DFT results

crystal; space group; system; theory; remark; result; measured
Sr2PdO3; Immm; +1.5% biaxial strain in the (100) plane; r²SCAN; -; atomic volume 15.5 Å3/atom; unstrained Sr2PdO3 (Immm): volume 15.05 Å³/atom (diffraction)
Sr2ZrPbO6; I4/m; -; GGA-PBE; -; conduction-band effective mass 0.39 m_0; -
h-BN; P63/mmc; -2.4% uniaxial strain along [1-100], other dimensions held; SCAN; doubtful; hole eff. mass (directional harmonic avg.) 1.003 m_0; -
AuPtGe2; No. 58; -; GGA-PBEsol; -; "mass density 12.46 g/cm^3; average nearest-neighbour interatomic distance 2.594 angstrom; cell parameter a 5.558 angstrom; b-axis length 6.672 angstrom; unit-cell parameter c 3.862 angstrom; average distance from the Au site to its 8 nearest neighbors 2.671 angstrom"; -
θ-TaN; P-6m2; +2.4% uniaxial strain along [1-100], other dimensions held; GGA-PBEsol; -; minimum optical phonon frequency ω_min at the Γ point (imaginary modes negative) 500.8 cm^-1; -
Bi2Ca2Se5; No. 164; -; LDA (VWN); -; hole eff. mass (directional harmonic avg.) 0.347 m_0; -
TiAl2BaO6; No. 123; -; DFT-LDA; doubtful: it includes the strain energy of another functional's geometry; ΔHf -3.04 eV/atom; -
FeMn2CSn; No. 123; -; revPBE; doubtful: it includes the strain energy of another functional's geometry; ΔHf 0.05 eV/atom; -
AuNi3In2; P-6m2; -; MACE-MPA-0 (machine-learned potential); without LO-TO splitting; highest Γ-point phonon frequency 208 cm^-1; -
Ge3SiO8; C2; -1% biaxial strain in the (001) plane; HSE06@PBE; -; calculated bandgap 5.78 eV; -
SnTiBa2O6; No. 123; +2% uniaxial strain along [001], other dimensions held; HSE; -; calculated direct band gap 4.160 eV; -
PbAu2PSb; No. 38; +3.6% uniaxial strain along [010]; GGA-PBEsol; -; "cell parameter a 11.88 angstrom; b-axis length 3.646 angstrom; unit-cell parameter c 11.94 angstrom; mass density 9.680 g/cm^3; average nearest-neighbour interatomic distance 2.488 angstrom; minimum distance from Sb to its nearest neighbors 2.504 angstrom"; -
VKOSe; No. 25; -; GGA-PBEsol; -; "mass density 3.456 g/cm^3; average nearest-neighbour interatomic distance 2.200 angstrom; cell parameter a 3.411 angstrom; b-axis length 4.449 angstrom; unit-cell parameter c 5.858 angstrom; average distance from the K site to its 4 nearest neighbors 2.915 angstrom"; -
wurtzite GaAs; P63mc; -; PBEsol+D3(BJ); -; atomic volume 22.5 Å3/atom; GaAs (F-43m): volume 22.59 Å³/atom (diffraction)
NaSn3; Pm-3m; -2.4% uniaxial strain along [001]; GGA-PBEsol; without LO-TO splitting; highest Γ-point phonon frequency 174 cm^-1; -
In3Ga5N8; Pm; +1.5% biaxial strain in the (001) plane, other dimensions held; PW91; -; calculated direct band gap 0.495 eV; -
hcp elemental rhodium; No. 194; -1% uniaxial strain along [0001]; r²SCAN; -; "electronic density of states near the Fermi level (within about 0.2 eV) 1.617 states/eV per atom; longitudinal stress in uniaxial tension (+) or compression (−) -3.322 GPa"; -
HfZr2TiN4; P2/m; -; PET-OMAD-S (machine-learned potential); -; bulk modulus K 247 GPa; -
Al3SbAs2; No. 156; on the lattice of Ga3SbAs2; GGA-PBE; -; "average nearest-neighbour interatomic distance 2.524 angstrom; average distance from the Al site to its 4 nearest neighbors 2.566 angstrom"; -
AlGaCdSe4; No. 82; on the lattice of ZnGaAlSe4; r²SCAN; -; "minimum optical phonon frequency ω_min at the Γ point (imaginary modes negative) 65.15 cm^-1; average high-frequency dielectric constant 6.288; orientationally averaged refractive index in the long-wavelength limit 2.507; birefringence Δn (ne − no) 0.022"; -
9R Li; R-3m; -; MEAM (force field); -; atomic volume 21.3 Å3/atom; volume 21.06 Å³/atom (20 K, diffraction)
AlIn2GaN2As2; P2; +1.6% uniaxial strain along [010]; GGA-PBE; -; "maximum distance from In to its first-shell neighbors 2.568 angstrom; strain averaged over the two transverse directions -0.600 %"; -
BaAl2; P4/nmm; -; PET-OMAD-S (machine-learned potential); -; minimum optical phonon frequency ω_min at the Γ point (imaginary modes negative) 79.67 cm^-1; -
SnZrPb2O6; No. 99; -; SevenNet-l3i5 (machine-learned potential); -; atomic volume 14.7 Å3/atom; -